Benchmark for Rb4Au6S5 (P-62c)

### Volume
| source | value | notes |
|---|---|---|
| experiment | 28.63 Å³/atom | diffraction |
| r2SCAN+rVV10 | 27.82 Å³/atom | calculated |